formula & symmetry & functional & remark & volume [Å³/atom] & experiment \\
\hline
Sr₆LiMgPd₆ & C2/m & PET-MAD-S 1.6 (machine-learned potential) & - & 25.7 & - \\
Ta3Nb2VN3 & Cm & DFT (r2SCAN) & - & 12.9 & - \\
W3S4Te2 & Cm & SevenNet-0+D3(BJ) (machine-learned potential) & - & 19.8 & - \\
SrZrAs₂O₈ & C2/m & DFT (r2SCAN) & - & 15.0 & - \\
InGa3Al2N6 & P31m & PET-MAD-S 1.6 (machine-learned potential) & - & 11.6 & - \\
LiAuBr₂ & R3̄m & PBEsol+D3 & doubtful: it relaxed to a cell whose proportions differ from the given one's by over 8% & 22.9 & - \\
LaCu₂InGe & P4/nmm & PET-OMAD-S (machine-learned potential) & - & 19.0 & - \\
Nb₆ON₅ & I4/mmm & SOGGA & - & 12.4 & - \\
Al₂Co₂Ni₂CuAg & Cmmm & HSE03 & doubtful & 12.8 & - \\
TiAg₄Al & Cmmm & PET-MAD-S 1.6 (machine-learned potential) & - & 16.6 & - \\
In₄S₂Se₃Te & Pm & r2SCAN+D4 & - & 26.9 & - \\
Hf₃Zr₂S₆Te₄ & Cm & r2SCAN+D3(BJ) & - & 26.3 & - \\
TaCo & Cmcm & PET-OMat-S (machine-learned potential) & - & 14.2 & - \\
LiSrSb & P4/nmm & hybrid DFT (HSE06) & - & 27.7 & LiSrSb (Pnma): volume 27.29 Å³/atom (diffraction) \\
PdInPb & Ima2 & hybrid DFT (HSE06) & - & 21.8 & - \\
MgFe₂ & P6₃/mmc & DFT-PBEsol & - & 12.9 & - \\
Ta₂RuSi₂ & C2/m & DFT-PBEsol & - & 14.8 & - \\
SrCa3Pd4 & P4/mmm & DFT-PBEsol & - & 21.8 & - \\
NbV₃N₅ & Cm & DFT (r2SCAN) & - & 9.9 & - \\
Nb₅Mo₄ & I4/mmm & DFT-PBEsol & - & 16.4 & - \\
Y₄Hf₃ & I4/mmm & PET-OMAD-S (machine-learned potential) & - & 26.2 & - \\
lanthanum yttriate & R3̄ & DFT (r2SCAN) & - & 16.0 & - \\
Cd₂SeTe & Cm & DFT (r2SCAN) & - & 32.0 & - \\
FePd₈Cu₂ & C2/m & EAM (force field) & - & 14.0 & - \\
Sr2GeO4 & Fddd & MACE-MPA-0 (machine-learned potential) & - & 16.6 & - \\
CoTi₂S₄ & C2/m & MACE-MPA-0 (machine-learned potential) & - & 15.9 & - \\
Au₄C₆Se₃S₃ & P1 & DFT-PBEsol & - & 18.2 & - \\
Ag₂Zn₂AlGaSe₆ & P1 & hybrid DFT (HSE06) & - & 24.4 & - \\
Y₄P₄TeSe₃ & Cm & DFT (r2SCAN) & - & 22.2 & - \\
CaCd3O2S2 & Pmm2 & DFT (r2SCAN) & - & 17.9 & - \\
Rh5Ge3 & Pbam & hybrid DFT (HSE06) & - & 14.0 & - \\
Mg₂Zn₄S₅Se & P1 & hybrid DFT (HSE06) & - & 21.4 & - \\